When the (110) surface of strontium copper oxide (Sr3Cu2O5) in Immm, #71 (Sr3Cu2O3-terminated, with 2 O beneath, from the bulk band edges) is calculated with r²SCAN, the E_vac − E_VBM is 3.38 eV.
We ran r²SCAN on the (100) surface of Sr2Al in C2/m (ending in Sr over Sr and Al) and found that its vacuum work function is 2.72 eV.
We ran r²SCAN on the (11-21) surface of LiEu4C3N6I3 in P63/mmc, #194 (N-terminated, with I beneath) and found that its vacuum work function is 2.96 eV.
When the (110) surface of alpha-manganese(IV) fluoride (terminated by 2 F, with a half layer of F, a half layer of F and 2 Mn beneath, from the bulk band edges) is calculated with HSE, the E_vac − E_VBM is 12.68 eV.
We ran r²SCAN on the (100) surface of intermetallic TaPtAl in F-43m, #216 (TaAl-terminated, with Pt beneath, from the bulk band edges) and found that its CBM depth below vacuum is 3.97 eV.
When the (101) surface of C3A in I4/mmm, #139 (AlO-terminated, with O beneath) is calculated with r²SCAN, the perpendicular relaxation of the outermost aluminum atoms away from the slab's central plane is -0.15 angstrom and the perpendicular relaxation of the outermost oxygen atoms away from the slab's central plane is 0.16 angstrom.
We ran r²SCAN on the (001) surface of Sr3Cu2Sc2O5S2 in I4/mmm (ending in half a plane of Cu over S) and found that its perpendicular relaxation of the outermost copper atoms away from the slab's central plane is -0.53 angstrom.
We ran r²SCAN on dicalcium ruthenate in P21/c, #14 and found that its magnetization is 0.27 T and its spin polarization at the Fermi level is -100 %.
We ran r²SCAN on MgCu2SiSe2S2 in C2, #5 and found that its ΔH_f is -0.74 eV atom⁻¹.
When the (10-11) surface of calcium manganese nitride (Ca6MnN5) in P63/mcm, #193 (N-terminated, with Ca and MnN beneath and, on the other side, Ca-terminated, with N, N, Ca, Ca and Ca beneath) is calculated with r²SCAN, the mean surface energy γ is 1.06 J/m2, the occupied surface-state energy referenced to the valence band top is 0.30 eV, the surface LUMO depth below the bulk conduction band minimum is 0.40 eV and the mean tensile surface stress τ (in-plane average) is 0.3 N/m.
We ran HSE on the (012) surface of BiN2F3 in P21/m, #11 (Bi-terminated, with NF beneath, from the bulk band edges) and found that its CBM depth below vacuum is 1.78 eV.
When Ti vacancy in Sm2Ti2O5S2 in I4/mmm (in the growth that favours it most) is calculated with r2SCAN with HSE06 band edges, the ΔH_f (E_F = E_VBM + E_g/2) is 3.93 eV.
When C_P in InCdPSe in R3m, #160 (in the growth environment that most promotes this defect) is calculated with r2SCAN+rVV10 with HSE06 band edges, the formation energy at the VBM for charge state 0 is 3.45 eV and the formation energy at the VBM for charge state -1 is 3.50 eV.
When a random solid solution of Ni0.75Nb2.25P in I-4, #82 is calculated with r²SCAN, the ΔE_mix is 47.9 meV atom⁻¹, the regular solution parameter Ω is 0.341 eV per shared site, the density is 7.78 g/cm^3 and the relative volume deviation from Vegard's law is 2.2 %.
When M-yttrium orthotantalate in C2/c, #15 is calculated with r²SCAN, the mean atomic volume is 12.3 Å³ per atom. When YTaO4 (P2/c) is measured, the volume is 12.25 Å³/atom (diffraction).
We ran HSE on the (Cl_Te–P_Te) defect complex in zinc telluride (remark: the host may rearrange around Cl_Te–P_Te(-2)) and found that its metastable (-/2-) charge transition level above the VBM is 1.53 eV and its metastable (-/2-) charge transition level below the CBM is 0.70 eV.